Compound & Symmetry & System & Functional & Volume per atom [Å³/atom] & expt. \\
\hline
zinc sulfide & #160 & +1.5% biaxial strain parallel to (0001) & PET-OMAD-S (machine-learned potential) & 20 & unstrained ZnS (4-layer polytype, P63mc): volume = 19.81 Å³/atom (diffraction) \\